First-principles data

A bismuth dopant on a germanium site (next to 1 Ge and 3 Sn) in ordered Sn0.25Ge0.75 in No. 160 (1 in 21) was studied in PBE, where its DOS within ~0.4 eV of E_F equals 0.143 states/eV per atom. Within PBEsol, neutral germanium on the silicon site (site 3 of 3) in ordered TiSi0.75Ge0.25 in No. 10 (32-atom cell) is found to have a DOS within ~0.4 eV of E_F of 0.579 states/eV per atom. Within PBEsol, a neutral missing nitrogen atom (site 2 of 2) in HfTaN2 in No. 38 (36-atom cell) is found to have a DOS within ~0.4 eV of E_F of 0.332 states/eV per atom. A platinum dopant on a gold site in AuLi3 in No. 225 (1 in 8) was studied in PBE, where its DOS within ~0.4 eV of E_F equals 0.320 states/eV per atom. Neutral carbon on the nitrogen site (site 5 of 5) in Hf3Zr3CN5 in No. 8 (36-atom cell) was studied in LDA, where its DOS within ~0.4 eV of E_F equals 0.264 states/eV per atom. Sr4Nb2TiPbO12 in P4/mmm was studied in PBEsol, where its DOS within ~0.4 eV of E_F equals 0.148 states/eV per atom. NbW2MoSi8 in No. 65 was studied in PBE (remark: doubtful: the average over energy may be far from the value at the Fermi level itself, and can even change the other way), where its DOS within ~0.4 eV of E_F equals 0.236 states/eV per atom. L10 NiFe in No. 123 was studied in r2SCAN, where its DOS within ~0.4 eV of E_F equals 0.556 states/eV per atom, its spin polarization near the Fermi level equals -55.11 % and its maximum site-projected spin moment equals 2.894 Bohr magnetons. Experiment gives NiFe (alloy, Fm-3m) an ordered moment of 2.6 μB (for Fe, neutron diffuse scattering). Within r2SCAN, a neutral missing germanium atom (site 5 of 5) in ordered Sn0.125Ge0.875 in No. 38 (32-atom cell) is found to have a DOS within ~0.4 eV of E_F of 0.172 states/eV per atom. Within r2SCAN, MgCNi3 in No. 166 (remark: doubtful) is found to have a DOS within ~0.4 eV of E_F of 0.654 states/eV per atom. A neutral Al interstitial in Mg2AlIn in P2/m (32-atom cell) was studied in PBEsol, where its DOS within ~0.4 eV of E_F equals 0.393 states/eV per atom. Within RPBE, Ge7C in No. 215 is found to have a DOS within ~0.4 eV of E_F of 0.098 states/eV per atom.